Simulation summary

DFT (PBEsol) gives BaMnWO6(11-20) [No. 149] (t_film = 10.2 Å) a magnetization M of 0.33 μB per atom.
r2SCAN+rVV10 gives KPbP [No. 186] a computed widest band gap in the vicinity of the Fermi level of 0.760 eV and a computed energy separation between the highest filled and lowest empty states of 0.760 eV.
DFT (r2SCAN) predicts that Sr2Ag3In6(10-10) [No. 189] (t_film = 7.3 Å) (remark: doubtful) has a density of states within about 0.2 eV of the Fermi energy of 0.363 states/eV per atom.
DFT (PBEsol) gives TiVO4 [No. 20] a volume of 10.9 Å³/atom.
DFT (PBEsol) predicts that HfSi3O8 [No. 71] has a formation energy from the elements of -2.87 eV per atom.
DFT (PBEsol) gives Rh3Cu(11-20) [No. 187] (t_film = 5.3 Å) a computed band-gap energy of 0.00 eV.
WC predicts that Ca4PtAu [No. 15] has a computed band-gap energy of 0.00 eV.
hybrid DFT (HSE06) gives tellurium-site bromine (Br_Te) in CaScCuS2Te [No. 63] (site fraction 1/6) a computed widest band gap in the vicinity of the Fermi level of 0.963 eV and a computed energy separation between the highest filled and lowest empty states of 0.000 eV.
DFT (r2SCAN) predicts that NaAuCo2O4 [No. 12] (remark: doubtful) has an electron effective mass of 0.71 m_0.
r2SCAN+D3(BJ) predicts that CuAs2Se [P3m1] has a volume of 20.8 Å³/atom.
PET-OMat-S (machine-learned potential) gives a neutral Y vacancy in YAgAl [P31m] (54-atom cell, from the pure elements) a formation enthalpy of 2.65 eV.
rVV10 gives W2Mo3S9Se [Cm] a m_h* (harmonic average over directions) of 0.744 m_0, an arithmetic mean of the Voigt and Reuss shear moduli of 36.11 GPa, an isotropic Young's modulus in the Voigt–Reuss–Hill (VRH) scheme of 89.48 GPa and a VRH Poisson's ratio of 0.239.
hybrid DFT (HSE06) predicts that Cd5SeTe4 [No. 8] has a computed widest band gap in the vicinity of the Fermi level of 1.383 eV and a computed energy separation between the highest filled and lowest empty states of 1.383 eV. Measurements on Cd5SeTe4 (alloy, F-43m) find a band gap of 1.43 eV (photoluminescence).
DFT (r2SCAN) predicts that Na2ThF6(10-10) [No. 150] (t_film = 15.6 Å) has a CBM depth below vacuum of 1.03 eV.
hybrid DFT (HSE06) predicts that a neutral zinc-on-palladium antisite defect (Zn_Pd) in Pd2NiZn [No. 123] (32-atom cell, chemical potentials of the pure elements) (remark: doubtful: it includes the strain energy of another functional's geometry) has a formation enthalpy of 0.14 eV.
DFT (PBEsol) gives the (100) surface of Cs2AuMnBr6 [I4/mmm] (3.9 Å film) an IP of 5.95 eV.